Simulation summary

CsAg₃Cl₆ (No. 1)
functional: r2SCAN+rVV10
V/N: 25.4 Å³ per atom

C₁₄H₁₀N₂O₂ (No. 2)
functional: r2SCAN+rVV10
V/N: 9.5 Å³ per atom

Ti3Ni12Al (P4/mmm)
functional: r2SCAN
V/N: 11.3 Å³ per atom

BaZrF₆ (No. 148)
functional: r2SCAN
V/N: 14.9 Å³ per atom
measured: BaZrF6 (Cmme): volume 15.02 Å³/atom (293 K, diffraction)

CaMn4In8 (I4/mmm)
functional: r2SCAN
V/N: 21.6 Å³ per atom

MgCu₈Sn₃ (No. 156)
functional: r2SCAN
V/N: 14.8 Å³ per atom

quadruple perovskite GdCu₃Mn₄O₁₂
functional: r2SCAN+U
V/N: 9.6 Å³ per atom

CaTbCuSe₃ (No. 63)
functional: r2SCAN
V/N: 23.4 Å³ per atom